compound; symmetry; system; observed; functional; cell volume per atom [Å³ per atom]
BaNbBiO6; #149; -; -; r2SCAN0+SOC; 16.3
RbLiZnF6; #149; -0.75% axial strain in the [0001] direction; -; LDA; 13.7
Ag2HgSiSeTe3; #8; -; -; r2SCAN+D3(BJ); 29.3
wurtzite InAs; P63mc; -; InAs (F-43m): volume 27.79 Å³/atom (diffraction); vdW-DF3-opt2; 29.0
H6S2IBr; R3m; -; -; HSE06+D3; 17.5
TiCuAl; #74; -; -; HSE06; 14.6
SrBaNH; #160; -; -; PBEsol; 21.1
KCuS; #62; -; -; PET-OMAD-S (machine-learned potential); 28.7